Simulation summary

## HfTi2CN2 (P3m1, No. 156)
DFT-PBE results
lattice constant a: 3.109 Å
lattice constant c: 15.13 Å
density: 8.238 g/cm³
mean distance to the nearest neighbour: 2.175 Å

## AuCoSi2 (Pmn21, No. 31), [100] axis strained uniaxially by -3.6%
DFT-PBE results
lattice constant a: 3.384 Å
lattice constant b: 5.581 Å
lattice constant c: 6.013 Å
density: 9.125 g/cm³
mean distance to the nearest neighbour: 2.352 Å
shortest distance from Si to its first shell of neighbours: 2.305 Å

## TlPdEu (Pnma, No. 62)
PBE+U results
lattice constant a: 7.594 Å
lattice constant b: 4.615 Å
lattice constant c: 8.796 Å

## manganese metal (Fm-3m, No. 225), face-centered cubic starting structure
DFT-PBEsol results
lattice constant a: 3.460 Å
density: 8.809 g/cm³
mean distance to the nearest neighbour: 2.447 Å
shortest distance from Mn to another atom: 2.447 Å
expt.: Mn (I-43m): density = 7.42 g/cm³ (from specific gravity)

## Ga2NP (P3m1)
DFT-PBEsol results
lattice constant a: 3.503 Å
lattice constant c: 5.841 Å
density: 4.935 g/cm³
mean distance to the nearest neighbour: 2.064 Å

## NaRb5Se3 (P-62m, No. 189)
DFT-r2SCAN results
lattice constant a: 9.275 Å
lattice constant c: 4.956 Å
density: 3.090 g/cm³
mean distance to the nearest neighbour: 3.163 Å

## ordered Hg0.875Zn0.125Se0.375Te0.625 (R3m, No. 160), (0001) plane strained biaxially by +1.5%
DFT-PBEsol results
lattice constant a: 4.540 Å
lattice constant c: 86.59 Å
density: 7.556 g/cm³
mean distance to the nearest neighbour: 2.714 Å
shortest distance from Zn to its first shell of neighbours: 2.634 Å
longest distance from Zn to its first shell of neighbours: 2.721 Å

## VTiO4 (P21/m, No. 11), [010] axis strained uniaxially by -3%
DFT-PBEsol results
lattice constant a: 5.725 Å
lattice constant b: 3.559 Å
lattice constant c: 9.193 Å
density: 2.888 g/cm³
mean distance to the nearest neighbour: 1.778 Å
shortest distance from O to its first shell of neighbours: 1.691 Å

## Cs3Mn2FeF9 (P63/mmc)
PBE+U results
lattice constant a: 6.317 Å
lattice constant c: 15.16 Å

## Sn2AuSb2 (Aea2, No. 41)
DFT-PBEsol results
lattice constant a: 6.567 Å
lattice constant b: 12.06 Å
lattice constant c: 6.408 Å
density: 8.869 g/cm³
mean distance to the nearest neighbour: 2.878 Å

## Pd3Ge (Fm-3m), at 15 GPa
DFT-r2SCAN results
lattice constant a: 6.050 Å
density: 11.76 g/cm³
mean distance to the nearest neighbour: 2.620 Å
mean distance from the Pd site to its 8 nearest neighbours: 2.620 Å

## epsilon-Ag3Sn (Pmmn), +0.75% biaxial strain in the (001) plane
DFT-PBE results
lattice constant a: 4.925 Å
lattice constant b: 6.135 Å
lattice constant c: 5.173 Å
density: 9.398 g/cm³
mean distance to the nearest neighbour: 2.970 Å
shortest distance from Sn to its first shell of neighbours: 2.985 Å
expt.: Ag3Sn (Pmmn): a = 2.99, c = 4.81 Å (on the paper's own axes); unstrained Ag3Sn (Cu3Ti type (oP8), Pmmn): density = 9.93 g/cm³

## Sn2Al2Ba3 (Immm, No. 71), (001) plane strained biaxially by +2.4%
DFT-r2SCAN results
lattice constant a: 4.722 Å
lattice constant b: 5.406 Å
lattice constant c: 20.43 Å
density: 4.479 g/cm³
mean distance to the nearest neighbour: 3.109 Å
shortest distance from Al to its first shell of neighbours: 2.538 Å
expt.: Sn2Al2Ba3 (Immm): a = 4.594, b = 5.23, c = 20.634 Å (diffraction, on the paper's own axes)

## Cd3SnSe2Te2 (P4mm, No. 99), [110] axis strained uniaxially by +1.6%
rev-vdW-DF2 results
lattice constant a: 4.251 Å
lattice constant c: 11.89 Å
density: 6.720 g/cm³
mean distance to the nearest neighbour: 2.879 Å
shortest distance from Se to its first shell of neighbours: 2.822 Å
longest distance from Se to its first shell of neighbours: 3.035 Å

## V3Li3S5Se (Cm, No. 8), (001) plane strained biaxially by -0.75%
DFT-PBEsol results
lattice constant a: 17.00 Å
lattice constant b: 3.272 Å
lattice constant c: 6.322 Å
density: 3.898 g/cm³
mean distance to the nearest neighbour: 2.363 Å
shortest distance from S to its first shell of neighbours: 2.226 Å

## IGZO (R3m, No. 160), [11-20] axis strained uniaxially by -1.5%
DFT-PBEsol results
lattice constant a: 3.321 Å
lattice constant c: 25.91 Å
density: 6.388 g/cm³
mean distance to the nearest neighbour: 1.982 Å
shortest distance from Zn to its first shell of neighbours: 1.970 Å
longest distance from Zn to its first shell of neighbours: 1.992 Å
expt.: InGaZnO4 (R-3m): density = 6.1 g/cm³ (single crystal, epitaxial film, X-ray reflectivity)